Relaxed structures from a DFT study of vanadium (V, which isn't a vacancy) on Ta's site in LiTaO3 (R3c)

They can include metastable forms and reference structures, such as a clean host or a free molecule. Learned potentials proposed many of the starting structures, and made any amorphous part.

A periodic cell (Li38O114Ta37V, charge +3, atomic moments summing to 0.8 μB), relaxed in r2SCAN with forces of up to 0.11 eV/Å left:
190
Lattice="7.706 10.3812 4.6005 12.8434 -1.483 -4.6005 -5.1374 11.8642 -4.6005" pbc="T T T"
O 8.649 11.784 -7.461
O 6.26 10.594 -7.406
O 8.182 8.828 -7.262
Li 5.139 8.897 -7.012
Li 7.688 13.508 -6.867
Li 10.422 8.885 -6.793
V 7.875 10.799 -6.268
Ta 10.283 5.943 -6.195
Ta 2.597 10.379 -6.211
Ta 10.277 14.825 -6.176
O 7.445 8.83 -6.142
O 9.641 7.495 -5.252
O 4.635 7.557 -5.266
O 9.245 10.282 -5.295
O 12.184 3.027 -5.203
O 9.278 4.62 -5.216
O 6.818 5.73 -5.229
O 11.908 5.731 -5.211
O 1.586 9.062 -5.216
O 11.778 9.1 -5.245
O 4.284 10.145 -5.234
O -0.911 10.172 -5.212
O 1.929 11.898 -5.222
O 7.081 11.882 -5.227
O 12.187 11.928 -5.215
O 4.133 13.484 -5.22
O 9.256 13.516 -5.212
O 6.782 14.607 -5.211
O 11.911 14.619 -5.21
O 9.612 16.363 -5.207
O 11.831 17.94 -5.21
Li 10.273 2.946 -4.56
Li 12.831 7.434 -4.564
Li 0.025 11.821 -4.578
Li 7.672 16.333 -4.582
Li 12.753 16.27 -4.576
Li 7.802 7.278 -4.475
Li 5.143 11.837 -4.543
Li 10.276 11.912 -4.515
Ta 15.319 17.545 -4.082
Ta -2.461 13.372 -3.972
Ta 7.735 4.433 -3.889
Ta 0.043 8.884 -3.85
Ta 10.269 8.903 -3.869
Ta 2.552 13.295 -3.917
Ta 12.846 13.327 -3.864
Ta 10.251 17.779 -3.905
Ta 10.36 -0.018 -3.84
Ta 12.806 4.467 -3.846
Ta 4.914 8.899 -3.775
Ta 7.735 13.413 -3.831
O 6.134 7.638 -3
O 8.576 8.714 -2.987
O 5.783 10.414 -2.982
O 10.883 10.457 -2.954
O 1.021 16.456 -2.968
O 13.73 17.558 -3.001
O 8.682 -0.233 -2.897
O 5.78 1.542 -2.924
O 10.937 1.549 -2.908
O 8.711 3.119 -2.911
O 3.579 3.152 -2.925
O 13.838 3.158 -2.9
O 6.069 4.261 -2.914
O 11.173 4.252 -2.89
O 3.228 6.005 -2.872
O 8.341 5.996 -2.94
O 13.457 6.003 -2.903
O 11.242 7.616 -2.905
O -1.644 8.696 -2.924
O 13.745 8.707 -2.902
O 0.633 10.44 -2.909
O 16.054 10.425 -2.906
O -1.587 12.038 -2.916
O 3.561 12.009 -2.923
O 8.705 12.042 -2.916
O 13.85 12.027 -2.907
O 0.912 13.145 -2.927
O 6.065 13.123 -2.941
O 16.335 13.128 -2.913
O 11.2 13.151 -2.905
O 3.252 14.838 -2.94
O -1.933 14.892 -2.926
O 8.375 14.904 -2.899
O 13.49 14.883 -2.92
O 6.153 16.483 -2.929
O 16.394 16.461 -2.937
O 3.482 17.584 -2.914
O 8.641 17.615 -2.871
O 10.912 19.296 -2.884
O 0.955 7.57 -2.833
O 3.388 8.784 -2.807
O 11.243 16.517 -2.846
Li 7.715 1.474 -2.302
Li 15.393 5.928 -2.297
Li 5.148 5.968 -2.267
Li 7.69 10.399 -2.317
Li 12.825 10.401 -2.26
Li 5.181 14.801 -2.278
Li -0.014 14.851 -2.263
Li -0.037 5.93 -2.249
Li 10.254 5.941 -2.249
Li 2.502 10.441 -2.165
Li 10.289 14.847 -2.222
Li 15.428 14.786 -2.239
Li 7.709 19.305 -2.235
Ta 2.601 16.179 -1.674
Ta 0.004 3.013 -1.585
Ta 5.169 3.019 -1.619
Ta 10.259 2.961 -1.557
Ta 7.686 7.44 -1.595
Ta 12.843 7.435 -1.555
Ta 17.968 7.398 -1.574
Ta 15.44 11.844 -1.554
Ta -0.004 11.897 -1.578
Ta 5.127 11.86 -1.581
Ta 10.265 11.886 -1.558
Ta 7.674 16.338 -1.556
Ta 12.905 16.309 -1.598
Ta 5.166 20.77 -1.565
Ta 2.51 7.373 -1.525
Li 10.315 17.778 -0.818
O 6.667 6.122 -0.668
O 1.833 17.749 -0.681
O 1.904 0.041 -0.572
O 4.159 1.636 -0.624
O 1.646 2.761 -0.617
O 6.789 2.755 -0.627
O 4.484 4.491 -0.614
O 9.618 4.495 -0.604
O 1.551 6.063 -0.571
O 11.817 6.115 -0.612
O 4.194 7.214 -0.598
O 9.322 7.217 -0.624
O 14.483 7.231 -0.601
O 1.905 8.928 -0.559
O 7.047 8.953 -0.617
O 12.183 8.954 -0.595
O 4.123 10.547 -0.611
O 9.273 10.544 -0.611
O 14.412 10.541 -0.6
O 19.555 10.557 -0.62
O 1.628 11.647 -0.61
O 11.918 11.649 -0.618
O 17.067 11.629 -0.589
O 6.777 11.654 -0.629
O 4.497 13.39 -0.633
O 9.646 13.412 -0.604
O 14.779 13.4 -0.619
O 1.558 14.964 -0.637
O 6.692 14.99 -0.626
O 11.85 15.057 -0.598
O 4.201 16.11 -0.624
O 9.343 16.113 -0.621
O 7.057 17.859 -0.599
O 1.66 20.528 -0.596
O 17.393 8.908 -0.544
O 4.119 19.48 -0.54
Li 7.674 4.466 -0.035
Li 5.122 8.89 0.041
Li 10.261 8.911 0.043
Li 15.437 8.923 0.036
Li 7.709 13.358 0.033
Li 12.835 13.354 0.007
Li 2.55 4.451 0.064
Li 2.568 13.33 0.069
Li 5.168 17.804 0.059
Ta 5.124 5.931 0.719
Ta 10.26 5.937 0.721
Ta 2.555 10.376 0.741
Ta 7.702 10.394 0.711
Ta 12.847 10.39 0.725
Ta 5.125 14.832 0.723
Ta 10.288 14.89 0.739
O 3.492 5.728 1.695
O 5.783 7.458 1.683
O 10.881 7.467 1.709
O 3.574 9.071 1.714
O 8.702 9.091 1.714
O 13.874 9.075 1.693
O 6.082 10.173 1.731
O 11.203 10.181 1.718
O 8.334 11.918 1.693
O 6.145 13.524 1.682
O 8.634 14.648 1.695
O 5.767 16.371 1.67
Li 7.704 7.44 2.144
Li 10.268 11.899 2.23
Li 5.154 11.879 2.353
Li 7.688 10.381 4.031

A periodic cell (Li16O48Ta15V, charge +2), relaxed in r2SCAN with forces of up to 0.41 eV/Å left:
80
Lattice="5.1374 -8.8982 0 -5.1374 -8.8982 0 -5.1374 -2.9661 -9.201" pbc="T T T"
Li -2.576 -16.282 -9.154
Li -5.098 -11.935 -9.152
Li -2.576 -7.371 -9.131
Ta -5.16 -14.838 -8.486
Ta -7.644 -10.391 -8.498
Ta -2.617 -10.342 -8.526
Ta -5.106 -5.858 -8.471
O -4.517 -4.297 -7.649
O -4.105 -16.102 -7.497
O -6.795 -15.042 -7.517
O -1.629 -15.017 -7.534
O -4.535 -13.293 -7.516
O -6.738 -11.71 -7.463
O -4.214 -10.608 -7.51
O -7.044 -8.856 -7.514
O -1.924 -8.872 -7.52
O -4.121 -7.224 -7.518
O -4.206 -19.476 -7.43
O -1.604 -11.742 -7.448
Li -2.661 -13.396 -6.966
Li -5.119 -17.671 -6.851
Li -2.64 -4.477 -6.942
Li -5.116 -8.883 -6.836
V -0.159 -11.557 -6.439
Ta -2.506 -16.307 -6.208
Ta -5.143 -11.871 -6.161
Ta -2.585 -7.434 -6.192
O -0.665 -10.322 -5.359
O -3.571 -17.586 -5.231
O -3.023 -14.687 -5.239
O -6.228 -13.147 -5.203
O -0.312 -13.028 -5.213
O -3.458 -12.112 -5.215
O -5.771 -10.336 -5.215
O -3.565 -8.755 -5.22
O -6.022 -7.634 -5.224
O -0.907 -7.622 -5.245
O -3.196 -5.915 -5.184
O 1.025 -12.343 -5.117
Li -5.116 -14.84 -4.666
Li -2.58 -10.388 -4.56
Li -5.087 -6.019 -4.522
Li -2.5 -19.098 -4.445
Ta -5.119 -8.91 -3.87
Ta 0.017 -8.824 -3.874
Ta -2.667 -13.34 -3.787
Ta -2.573 -4.561 -3.82
O -1.882 -11.803 -2.966
O 0.991 -10.194 -2.965
O -1.637 -9.106 -2.958
O -2.021 -2.905 -3.028
O -1.652 -18.013 -2.945
O -1.555 -14.634 -2.916
O -4.26 -13.525 -2.887
O -4.12 -10.232 -2.916
O -4.508 -7.376 -2.898
O 0.663 -7.324 -2.931
O -1.57 -5.823 -2.863
O 0.958 -13.609 -2.811
Li -2.541 -16.334 -2.319
Li 0.022 -11.871 -2.311
Li -2.611 -7.479 -2.285
Li -0.066 -2.907 -2.243
Ta -2.547 -10.393 -1.595
Ta 2.536 -10.4 -1.602
Ta -0.01 -14.85 -1.529
Ta -0.023 -5.934 -1.513
O -0.935 -1.74 -0.697
O -0.997 -16.211 -0.581
O -0.666 -13.329 -0.577
O -3.559 -11.704 -0.639
O 1.544 -11.707 -0.636
O -0.91 -10.596 -0.63
O 1.928 -8.859 -0.618
O -3.167 -8.838 -0.629
O -0.959 -7.294 -0.563
O -3.505 -6.165 -0.551
O 1.662 -6.123 -0.603
O -0.658 -4.42 -0.622
Li -5.106 -8.979 -0.098

A periodic cell (Li16O48Ta15V, charge +4), relaxed in r2SCAN with forces of up to 0.33 eV/Å left:
80
Lattice="5.1374 -8.8982 0 -5.1374 -8.8982 0 -5.1374 -2.9661 -9.201" pbc="T T T"
Li -2.751 -16.402 -9.136
Li -7.659 -16.241 -9.108
Li -5.062 -11.935 -9.135
Ta -5.284 -6.204 -8.722
Ta -7.514 -10.411 -8.603
Ta -2.596 -10.306 -8.552
Ta -5.109 -14.825 -8.51
O -4.093 -16.128 -7.508
O -6.731 -15.101 -7.503
O -1.579 -15.013 -7.468
O -4.501 -13.334 -7.464
O -6.619 -11.717 -7.549
O -4.179 -10.6 -7.503
O -7.084 -8.889 -7.507
O -1.929 -8.861 -7.503
O -4.148 -7.218 -7.534
O -1.579 -11.711 -7.418
O -4.09 -19.933 -7.292
Li -7.329 -13.429 -6.899
Li -2.609 -13.435 -6.916
Li -5.127 -8.9 -6.82
Li -0.063 -8.676 -6.791
O -3.812 -3.406 -6.596
Ta -2.55 -16.34 -6.184
Ta -5.101 -11.814 -6.179
Ta -2.62 -7.411 -6.197
V -0.495 -11.728 -6.083
O -3.232 -5.806 -5.287
O -3.636 -17.635 -5.247
Li -5.137 -14.816 -5.241
O -3.175 -14.769 -5.215
O -6.199 -13.146 -5.238
O -0.996 -13.106 -5.215
O -5.778 -10.331 -5.194
O -0.829 -10.331 -5.199
O -3.597 -8.722 -5.215
O -6.069 -7.621 -5.185
O -0.957 -7.641 -5.207
O -3.657 -3.01 -5.194
O -3.509 -12.072 -5.146
Li -2.542 -19.199 -4.554
Li 0.004 -14.814 -4.603
Li -2.702 -10.345 -4.448
Ta -5.136 -8.868 -3.882
Ta 0 -8.869 -3.858
Ta -2.527 -4.556 -3.852
Ta -2.63 -13.378 -3.839
O -1.976 -2.947 -2.967
O -1.619 -18.046 -2.879
O -1.577 -14.667 -2.911
O 0.935 -13.59 -2.915
O -1.959 -11.846 -2.874
O -4.112 -10.181 -2.89
O 1 -10.225 -2.946
O -1.619 -9.118 -2.887
O -4.501 -7.377 -2.869
O 0.739 -7.402 -2.877
O -1.587 -5.862 -2.888
O -4.263 -13.506 -2.847
Li -5.179 -11.774 -2.774
Li -2.618 -7.506 -2.352
Li -2.453 -16.367 -2.33
Li -0.001 -11.883 -2.317
Ta 0.068 -6.01 -1.714
Ta -0.01 -14.805 -1.575
Ta -2.546 -10.418 -1.556
Ta 2.544 -10.408 -1.588
Li -5.135 -8.908 -0.672
O -1.037 -16.164 -0.628
O -0.651 -13.296 -0.617
O 1.571 -11.746 -0.629
O -0.904 -10.585 -0.594
O -3.191 -8.853 -0.61
O 1.951 -8.878 -0.589
O -0.933 -7.312 -0.629
O 1.616 -6.088 -0.575
O -0.814 -4.562 -0.612
O -0.937 -1.724 -0.568
O -3.597 -11.633 -0.473
O -3.578 -6.221 -0.477

A periodic cell (Li38O114Ta37V, charge +4), relaxed in r2SCAN:
190
Lattice="7.706 10.3812 4.6005 12.8434 -1.483 -4.6005 -5.1374 11.8642 -4.6005" pbc="T T T"
O 6.124 10.534 -7.437
O 8.748 11.227 -7.342
Li 5.094 8.833 -6.908
Li 10.66 8.825 -6.903
Li 7.634 13.547 -6.76
O 9.024 9.971 -6.661
Ta 10.265 5.966 -6.218
Ta 2.589 10.358 -6.21
Ta 10.231 14.816 -6.199
V 7.206 10.53 -6.092
O 9.609 7.566 -5.315
O 11.783 9.104 -5.259
O 9.188 10.361 -5.253
O 9.176 13.488 -5.27
O 12.183 3.036 -5.225
O 9.263 4.642 -5.236
O 6.797 5.733 -5.223
O 11.886 5.755 -5.206
O 4.529 7.492 -5.225
O 1.59 9.042 -5.228
O 6.735 9.137 -5.242
O -0.905 10.163 -5.219
O 4.227 10.174 -5.221
O 1.924 11.895 -5.229
O 6.872 11.928 -5.216
O 12.193 11.917 -5.22
O 4.117 13.493 -5.231
O 6.762 14.615 -5.21
O 11.885 14.576 -5.238
O 9.627 16.344 -5.212
O 11.833 17.935 -5.22
Li 10.273 3.029 -4.59
Li 2.585 7.375 -4.583
Li 7.712 7.439 -4.569
Li 12.859 7.443 -4.631
Li 0.042 11.795 -4.586
Li 10.292 11.965 -4.558
Li 12.666 16.24 -4.598
Li 7.688 16.338 -4.58
Li 5.022 11.881 -4.453
Ta 15.27 17.527 -4.143
Ta 10.223 0.093 -3.973
Ta -2.364 13.338 -4.045
Ta 7.741 4.47 -3.908
Ta 12.808 4.478 -3.878
Ta 10.307 8.824 -3.86
Ta 0.065 8.891 -3.889
Ta 2.547 13.291 -3.931
Ta 12.839 13.363 -3.888
Ta 10.26 17.778 -3.873
Ta 5.06 8.906 -3.832
Ta 7.71 13.413 -3.824
O 5.781 1.54 -2.951
O 8.618 8.698 -2.959
O 10.865 10.431 -2.989
O -1.48 12.016 -2.978
O 8.692 12.015 -2.963
O 1.01 16.438 -2.957
O 8.647 -0.219 -2.925
O 10.934 1.519 -2.909
O 3.573 3.115 -2.922
O 8.704 3.125 -2.931
O 13.827 3.143 -2.928
O 11.179 4.231 -2.914
O 6.064 4.281 -2.928
O 3.219 5.985 -2.92
O 8.363 5.987 -2.924
O 13.481 5.985 -2.908
O 11.254 7.545 -2.914
O 1.018 7.553 -2.916
O 6.147 7.602 -2.948
O -1.605 8.653 -2.945
O 3.464 8.707 -2.89
O 13.74 8.687 -2.928
O 0.655 10.417 -2.902
O 5.768 10.434 -2.916
O 16.053 10.423 -2.907
O 3.566 12.023 -2.923
O 13.831 12.019 -2.917
O 6.058 13.139 -2.905
O 11.191 13.143 -2.932
O 16.32 13.137 -2.92
O 0.931 13.163 -2.913
O -1.976 14.832 -2.921
O 3.262 14.839 -2.944
O 8.382 14.881 -2.892
O 13.491 14.893 -2.937
O 6.15 16.459 -2.923
O 11.304 16.484 -2.925
O 16.394 16.537 -2.941
O 3.479 17.576 -2.911
O 8.621 17.582 -2.916
O 13.825 17.641 -2.891
O 10.918 19.32 -2.927
Li 7.701 1.471 -2.319
Li -0.025 5.927 -2.28
Li 15.415 5.909 -2.275
Li 5.138 5.989 -2.279
Li 7.699 10.379 -2.314
Li 12.797 10.372 -2.284
Li 5.19 14.804 -2.259
Li 15.42 14.829 -2.263
Li -0.038 14.854 -2.251
Li 7.707 19.28 -2.282
Li 10.27 5.906 -2.224
Li 2.557 10.383 -2.202
Li 10.307 14.843 -2.233
Ta 5.203 3.038 -1.664
Ta 2.608 16.159 -1.691
Ta -0.014 2.996 -1.578
Ta 10.244 2.959 -1.577
Ta 2.543 7.385 -1.55
Ta 7.71 7.424 -1.595
Ta 12.875 7.409 -1.56
Ta 17.965 7.39 -1.574
Ta 0.035 11.908 -1.577
Ta 5.125 11.861 -1.56
Ta 10.265 11.867 -1.596
Ta 15.355 11.871 -1.61
Ta 7.7 16.334 -1.551
Ta 12.865 16.324 -1.578
Ta 5.167 20.74 -1.584
O 4.206 1.615 -0.659
O 11.912 11.629 -0.653
O 1.769 17.719 -0.658
O 1.939 0.041 -0.618
O 6.79 2.758 -0.638
O 4.479 4.471 -0.62
O 9.619 4.499 -0.621
O 1.541 6.08 -0.608
O 6.693 6.111 -0.629
O 11.825 6.101 -0.615
O 4.207 7.186 -0.617
O 9.331 7.214 -0.591
O 14.5 7.208 -0.609
O 1.932 8.938 -0.604
O 7.063 8.938 -0.603
O 12.198 8.94 -0.627
O 17.365 8.925 -0.583
O 4.129 10.54 -0.599
O 9.268 10.545 -0.625
O 14.418 10.535 -0.616
O 19.547 10.539 -0.601
O 1.654 11.652 -0.606
O 6.773 11.669 -0.598
O 17.051 11.681 -0.613
O 4.484 13.401 -0.616
O 9.636 13.388 -0.62
O 14.769 13.401 -0.623
O 1.559 14.957 -0.64
O 6.688 15.002 -0.614
O 11.848 15.011 -0.621
O 4.187 16.126 -0.611
O 9.351 16.1 -0.608
O 7.063 17.853 -0.618
O 1.583 2.709 -0.51
O 4.111 19.508 -0.505
O 1.647 20.56 -0.544
Li 7.688 4.471 -0.047
Li 5.125 8.873 0.028
Li 10.283 8.9 0.01
Li 15.423 8.888 0.025
Li 2.579 13.33 0.04
Li 12.831 13.329 -0.043
Li 7.702 13.368 0.029
Li 5.171 17.806 0.045
Li 2.526 4.446 0.055
Ta 5.119 5.905 0.712
Ta 10.278 5.907 0.724
Ta 2.561 10.372 0.741
Ta 7.708 10.393 0.693
Ta 12.851 10.368 0.712
Ta 5.12 14.834 0.723
Ta 10.287 14.835 0.724
O 3.48 5.691 1.684
O 5.765 7.444 1.684
O 10.893 7.439 1.717
O 3.575 9.061 1.712
O 8.701 9.086 1.716
O 13.852 9.057 1.682
O 6.096 10.16 1.735
O 11.202 10.154 1.682
O 8.339 11.898 1.722
O 6.137 13.521 1.694
O 8.647 14.608 1.711
O 5.748 16.376 1.686
Li 7.703 7.417 1.832
Li 10.278 11.842 2.135
Li 5.134 11.855 2.23
Li 7.714 10.383 3.853

A periodic cell (Li16O48Ta15V, charge +4), relaxed in r2SCAN with forces of up to 0.22 eV/Å left:
80
Lattice="5.1374 -8.8982 0 -5.1374 -8.8982 0 -5.1374 -2.9661 -9.201" pbc="T T T"
Li -2.687 -16.343 -9.137
Li -7.678 -16.113 -9.131
Li -5.112 -11.935 -9.109
Ta -2.739 -10.115 -8.713
Ta -5.24 -6.124 -8.608
Ta -5.148 -14.85 -8.499
Ta -7.687 -10.414 -8.513
O -4.148 -16.129 -7.475
O -6.794 -15.086 -7.52
O -1.674 -15.099 -7.536
O -4.563 -13.307 -7.511
O -6.725 -11.698 -7.491
O -4.187 -10.593 -7.535
O -7.103 -8.885 -7.5
O -1.922 -8.931 -7.467
O -4.146 -7.254 -7.521
O -4.783 -4.361 -7.474
O -4.265 -19.5 -7.417
Li -5.184 -17.704 -6.935
Li -2.789 -13.586 -6.879
Li -7.559 -13.404 -6.809
O -0.849 -12.765 -6.847
Li -5.148 -8.915 -6.809
Ta -2.548 -16.368 -6.18
Ta -5.119 -11.829 -6.198
Ta -2.59 -7.416 -6.175
V 0.337 -11.467 -5.986
O -0.689 -13.051 -5.393
O -3.414 -12.095 -5.288
O -3.186 -5.823 -5.261
O -3.581 -17.616 -5.155
O -3.132 -14.736 -5.241
O -6.145 -13.148 -5.208
O -5.754 -10.319 -5.22
O -0.607 -10.345 -5.165
O -3.572 -8.726 -5.194
O -6.066 -7.628 -5.189
O -0.93 -7.642 -5.197
Li -5.13 -14.821 -5.089
O -3.401 -2.98 -5.147
Li -2.595 -10.384 -4.558
Li -5.08 -5.991 -4.553
Li -2.461 -19.16 -4.434
Ta -5.115 -8.909 -3.877
Ta -2.543 -4.461 -3.852
Ta -2.72 -13.325 -3.837
Ta 0.013 -8.802 -3.808
O -1.556 -14.594 -2.992
O -1.936 -11.799 -2.955
O -1.626 -18.045 -2.896
O -4.291 -13.478 -2.876
O 0.92 -13.548 -2.949
O -4.119 -10.212 -2.896
O 0.993 -10.159 -2.859
O -1.634 -9.076 -2.892
O -4.54 -7.36 -2.895
O -1.626 -5.846 -2.899
O -1.945 -2.94 -2.885
O 0.732 -7.327 -2.842
Li -2.451 -16.305 -2.736
Li -0.007 -11.846 -2.282
Li -5.2 -11.749 -2.328
Li -2.686 -7.483 -2.293
Ta -0.131 -5.975 -1.673
Ta -0.021 -14.8 -1.591
Ta -2.544 -10.394 -1.584
Ta 2.533 -10.384 -1.546
O -1.042 -16.131 -0.592
O -0.679 -13.287 -0.631
O 1.546 -11.724 -0.605
O -0.924 -10.591 -0.614
O -3.204 -8.834 -0.624
O -0.975 -7.266 -0.567
O -3.541 -6.161 -0.586
O 1.581 -5.912 -0.604
O -0.772 -4.458 -0.641
O -0.935 -1.736 -0.626
O -3.605 -11.629 -0.529
Li -5.145 -8.919 -0.507
O 2.01 -8.874 -0.452

A periodic cell (Li16O48Ta15V, charge +3, atomic moments summing to 0.8 μB), relaxed in r2SCAN with forces of up to 0.53 eV/Å left:
80
Lattice="5.1374 -8.8982 0 -5.1374 -8.8982 0 -5.1374 -2.9661 -9.201" pbc="T T T"
Li -2.718 -16.338 -9.129
Li -5.078 -11.929 -9.122
Li -2.537 -7.413 -9.116
Ta -5.253 -6.186 -8.649
Ta -5.163 -14.819 -8.475
Ta -7.632 -10.382 -8.507
Ta -2.518 -10.393 -8.433
O -1.681 -15.062 -7.555
O -4.21 -19.384 -7.458
O -4.132 -16.109 -7.49
O -6.793 -15.03 -7.5
O -4.511 -13.278 -7.52
O -6.71 -11.685 -7.466
O -1.436 -11.636 -7.456
O -4.178 -10.599 -7.485
O -7.071 -8.857 -7.51
O -1.924 -8.814 -7.52
O -4.163 -7.26 -7.51
O -4.675 -4.502 -7.249
Li -2.581 -13.333 -7.01
Li -5.163 -17.624 -6.886
Li -7.55 -13.363 -6.757
Li -5.134 -8.921 -6.792
Ta -2.552 -16.303 -6.172
Ta -5.101 -11.85 -6.173
V 0.171 -11.459 -6.233
Ta -2.598 -7.422 -6.181
O -0.296 -13.397 -6.123
O -3.609 -3.06 -5.28
O -3.598 -17.596 -5.202
O -3.107 -14.706 -5.206
O -6.158 -13.153 -5.208
O -3.413 -12.114 -5.215
O -0.639 -10.385 -5.197
O -5.748 -10.335 -5.2
O -3.573 -8.729 -5.201
O -0.938 -7.656 -5.206
O -6.055 -7.636 -5.215
O -3.188 -5.84 -5.235
Li -5.184 -14.848 -4.779
Li -2.535 -19.216 -4.511
Li -2.605 -10.393 -4.52
Li -5.055 -6.073 -4.487
Ta -5.143 -8.902 -3.862
Ta 0.006 -8.856 -3.846
Ta -2.551 -4.488 -3.844
Ta -2.768 -13.342 -3.75
O -1.553 -14.602 -2.981
O -1.639 -18.017 -2.895
O 0.906 -13.538 -2.948
O -1.941 -11.824 -2.929
O -4.118 -10.211 -2.899
O 0.998 -10.188 -2.901
O -1.636 -9.106 -2.89
O -4.514 -7.344 -2.93
O 0.695 -7.336 -2.915
O -1.585 -5.799 -2.899
O -1.956 -2.906 -2.94
O -4.328 -13.48 -2.802
Li -5.214 -11.739 -2.36
Li -2.477 -16.324 -2.255
Li -0.018 -11.849 -2.275
Li -2.635 -7.431 -2.33
Ta -0.003 -14.799 -1.584
Ta 2.539 -10.391 -1.563
Ta 0.02 -6.061 -1.574
Ta -2.58 -10.378 -1.548
O -1.04 -16.119 -0.65
O -0.645 -13.287 -0.612
O 1.543 -11.705 -0.616
O -0.933 -10.581 -0.61
O 1.967 -8.857 -0.567
O -0.986 -7.344 -0.597
O -3.505 -6.171 -0.608
O 1.61 -6.123 -0.578
O -0.786 -4.529 -0.611
O -0.92 -1.738 -0.592
O -3.609 -11.684 -0.539
O -3.253 -8.881 -0.543
Li -0.074 -17.775 -0.136
